DFT results

Compound  Symmetry  Functional  Volume [Å³/atom]  experiment
cristobalite-type boron arsenate  -  PBE+D3(BJ)  11.5  volume 11.26 Å³/atom (diffraction)
BeMg3Hg3Se7  R3m  DFT-LDA  25.3  -